DFT (PBE) predicts that ordered Sn0.5Ge0.5Te (Pm, No. 6) ((001) in-plane biaxial strain of +3%) has a V/N of 33 A^3/atom.
SCAN predicts that CsCl-type ruthenium monoaluminide (P = 6 GPa) has a density of states within about 0.2 eV of the Fermi energy of 0.709 states/eV per atom and an average Fermi velocity of 6.188 10⁵ m/s.
DFT (r2SCAN) gives dyscrasite (Ag3Sb) (Pmm2, No. 25) a cell length a of 3.189 Å, a unit-cell parameter b of 4.712 Å, a lattice constant c of 5.239 Å, a crystallographic density Dx of 9.394 g/cm³, an average nearest-neighbor distance of 2.922 Å and a shortest Sb–neighbor distance in the first coordination shell of 2.962 Å. When it is measured, a = 3.008, b = 4.828, c = 5.214 Å (diffraction, on the paper's own axes) and the density is 9.76 g/cm³ (dyscrasite, calculated from X-ray cell).
SevenNet-0 (machine-learned potential) predicts that ordered Si0.5Ge0.5 (Imm2, No. 44) ((001) in-plane biaxial strain of -2%) has a V/N of 22 A^3/atom.